Simulation summary

CsRb2AsF6 (R3) by GGA-PBEsol -> ε(0) 10.8
Ba2CaWO6 (Fm-3m) by HSEsol -> atomic volume 14.4 A^3/atom; vs experiment: Ba2CaWO6 (I4/m): volume 14.81 Å³/atom (diffraction)
Cs2TiSe3 (Cmcm), -1% biaxial strain in the (010) plane by RS-DDH -> calculated electronic band gap 2.17 eV
PrOF (P4/nmm) by GGA-PBEsol (remark: without LO-TO splitting) -> ω_max(Γ) 444 cm-1